## TiCoGe (space group P6$_3$mc)
TM results
volume: 14 Å³/atom

## hcp Rh (space group P63/mmc)
MEAM (force field) results
volume: 14 Å³/atom
measured: Rh (Fm-3m): volume 13.75 Å³/atom (diffraction)

## Ag3PSe4 (space group Pmn21), +1.5% biaxial strain in the (001) plane
DFT-r2SCAN results
remark: doubtful
hole mass (harmonic mean over directions): 0.973 m_e

## Pd6NiBi (space group P4/mmm)
DFT (LDA) results
net magnetic moment: 0.1 μB/atom

## Cd4HgZnS6 (space group P3m1)
PET-OMAD-S (machine-learned potential) results
formation energy: -0.6 eV/atom

## CeZnIn (space group P6$_3$/mmc)
DFT-PBEsol results
lattice constant a: 4.765 Å
lattice constant c: 6.850 Å
density: 7.898 g/cm³
mean distance to the nearest neighbour: 2.914 Å

## Ag$_2$HgSiS$_3$Te (space group Cm), -1% biaxial strain in the (010) plane
DFT-r2SCAN results
computed band gap: 0.5 eV

## NbSn (space group I4/mmm), -0.8% uniaxial strain along [001]
SevenNet-0 (machine-learned potential) results
energy relative to the unstrained cell: 0.516 meV/atom
uniaxial stress, positive in tension: -0.887 GPa